DFT results

compound  symmetry  case  measured  functional  volume [Å³/atom]
AgCl₂F₄FrSn  C2, monoclinic  biaxially strained by -0.8% in the (001) plane  -  r2SCAN+rVV10  24.7
Pt₉RuW₂  P4/mmm, tetragonal  -  -  r2SCAN-L  15.5
CSi₅  C222, orthorhombic  -  -  GFN1-xTB (tight binding)  17.9
Cu₄PdSr  P-6m2, hexagonal  -  -  DFT-r2SCAN  16.3
AsGePPbSn  P1, triclinic  -  -  r2SCAN+rVV10  26.3
AgAuBa₄O₆  Cmcm, orthorhombic  -  volume 18.22 Å³/atom (diffraction)  DFT-PBEsol  17.8
Lu3ScSb4  Pm-3m  -  -  DFT-r2SCAN  27.4
Ga₂GeS₄  C2/m, monoclinic  -  -  DFT-PBEsol  19.2
Ir₂NiOsTa₂Zn₂  P-4m2, tetragonal  -  -  MS0  14.2
Ba₂OsP₂  I4/mmm, tetragonal  at 3 GPa  -  DFT-PBEsol  27.2
HfGeO4  I41/a  -  volume 10.34 Å³/atom (diffraction)  DFT-r2SCAN  10.3
Ca2Al2Se3Te2  P-3m1  -  -  rev-vdW-DF2  29.0
CdMnTe₂  Cm, monoclinic  biaxially strained by +1% in the (001) plane  -  DFT-PBEsol  32.0
PbSnO₃ (lead metastannate)  I4/mcm, tetragonal  -  PbSnO3 (Fd-3m): volume 15.39 Å³/atom (diffraction)  DFT-r2SCAN  13.5
ordered Rb₀.₅Na₂.₅As  Immm, orthorhombic  biaxially strained by +0.5% in the (010) plane  -  DFT-PBEsol  31.6
NiSn2  I4/mcm  -  -  DFT-PBEsol  18.5
TaCu3  Fm-3m  -  -  DFT-PBEsol  13.0
MgAu2Ga  Fm-3m  +1.6% biaxial strain in the (001) plane  unstrained MgAu2Ga (P63/mmc): volume 17.91 Å³/atom (297 K, diffraction)  PET-MAD-S 1.6 (machine-learned potential)  17.0
In₂Pb₂Po₂S₃  P-3m1, trigonal  -  -  r2SCAN+rVV10  28.3
ordered CaHf₀.₅Ti₀.₅O₃  I4/m, tetragonal  -  -  SevenNet-0 (machine-learned potential)  12.3
IrNiPd4  Amm2  -  -  MACE-MPA-0 (machine-learned potential)  14.5
Cs2CuTlF6  Fm-3m  -  -  DFT-r2SCAN  18.5
Cd₂MgS₆Zn₃  P3m1, trigonal  P3m1 ordered phase, 7% dissimilar pairs  -  DFT-r2SCAN  21.9
Co₄CuTi₅  P4/mmm, tetragonal  -  -  EAM (force field)  14.3